Simulation summary

Nb3Te5Se [Cm] | PBE | DOS within ~0.2 eV of EF: 0.606 states/eV per atom
ordered Ge0.8Si0.2 [R-3m] | PBEsol | cell volume per atom: 22.2 Å3/atom
Cd2AsCl [P3m1], -2.4% equibiaxial strain in (0001) | PBE | direction-averaged in-plane stress σip (positive for tension): -2.033 GPa
spinel Na2WO4, uniaxially strained by -1.5% along [111] | PBE | calculated band gap Eg: 5.11 eV
CoBr2, sheet | r2SCAN | electron affinity (EA): 5.21 eV
Ba3NiSi2O8 [C2/c] | PBE+U | cell volume per atom: 14.5 Å3/atom
TiWO5 [Pmn21], -0.5% equibiaxial strain in (001) | PBE | a: 3.783 Å | b-axis lattice constant: 3.920 Å | unit cell dimension c: 12.71 Å | mass density: 5.494 g/cc | mean nearest-neighbor separation: 1.806 Å | shortest W nearest-neighbour distance: 1.760 Å
Ti2IrPdSi4 [Pm] | r2SCAN | cell volume per atom: 14.5 Å3/atom
Pb2ZrTiO6 [P4mm], P4mm order with 67% unlike pairs | r²SCANh | calculated band gap Eg: 3.51 eV
Ba2CaMoO6 [Fm-3m] | PBE (remark: without LO-TO splitting) | highest phonon wavenumber at q = 0 (without LO–TO splitting): 776 cm-1 [lab value: highest zone-centre phonon 802 cm⁻¹ (powder, Raman)]
BN [Fmm2] | non-SCC DFTB+LJ (tight binding) | calculated direct gap Eg,dir: 3.842 eV [lab value: BN (hexagonal (h-BN), P63/mmc): smallest direct gap 6.45 eV (film, doped, 300 K, photocurrent excitation spectroscopy)]
ordered AlP0.8As0.2 [Imm2] | PBE | a: 3.927 Å | b-axis lattice constant: 19.63 Å | unit cell dimension c: 5.547 Å | mass density: 2.593 g/cc | mean nearest-neighbor separation: 2.393 Å
HfSnO4 [Cmmm], (100) in-plane biaxial strain of +1.6%, no out-of-plane cell relaxation | LDA | me*: 0.34 m₀
ordered TiGe0.5Si1.5 [C2] | PBEsol | DOS within ~0.2 eV of EF: 0.367 states/eV per atom
2H-WSe2 [P63/mmc] | PBE+D3(BJ) | calculated band gap Eg: 0.87 eV [lab value: band gap 1.2 eV (2H)]
IrCo2NiCu4 [P4/mmm] | PET-OMat-S (machine-learned potential) | cell volume per atom: 11.8 Å3/atom
TiPBr, sheet, +1.5% uniaxial strain in its plane, at right angles to a shortest lattice vector | optB88-vdW | workfunction: 5.51 eV
Au4NCl [I-4m2] | PBEsol | DOS within ~0.2 eV of EF: 0.223 states/eV per atom
CsSnCl3 [Pm-3m], in the CsGeCl3 lattice | optB88-vdW (remark: doubtful: the gap is so narrow that the bands may be crossed or inverted) | calculated direct gap Eg,dir: 0.029 eV [lab value: unstrained CsSnCl3 (cubic perovskite, Pm-3m): band gap 2.83 eV (powder, 300 K, UV-visible diffuse reflectance)]
Ti2N [R-3m] | PBE (remark: without LO-TO splitting) | highest phonon wavenumber at q = 0 (without LO–TO splitting): 606 cm-1
B1 LiF, uniaxially strained by -0.5% along [001] | PBE | static relative permittivity: 10.2 [lab value: unstrained LiF (NaCl type, Fm-3m): static permittivity 9.2]
ZrTaCN [P3m1] | LDA | DOS within ~0.2 eV of EF: 0.219 states/eV per atom | mean Fermi speed: 5.324 10⁵ m/s
CoAuSn8 [C222], uniaxially strained by -1% along [100] | PBE | DOS within ~0.2 eV of EF: 0.434 states/eV per atom | E_strained − E_unstrained: 0.679 meV per atom | uniaxial stress σ (positive in tension): -0.841 GPa
InVO4 [I41/a], uniaxially strained by +1.5% along [110] | PBEsol | cell volume per atom: 10.9 Å3/atom [lab value: unstrained InVO4 (Cmcm): volume 13.53 Å³/atom (diffraction)]